First-principles data

α-quartz silica by MACE-MPA-0 (machine-learned potential) => volume 13 Å³ per atom; vs measured: volume 12.56 Å³/atom (diffraction)
magnesium oxide (MgO), (001) facet, 17.0 Å film by GGA-PBE => electron affinity 1.6 eV; vs measured: MgO (Fm-3m): electron affinity 1 eV
Bi2Sb2SeTe5 (space group No. 8), (010) facet, 4.3 Å film by GGA-PBE => surface energy 0.2 J/m²
CHf4N3 (space group No. 221) by GGA-PBEsol => density of states within about 0.4 eV of the Fermi level 0.281 states/eV per atom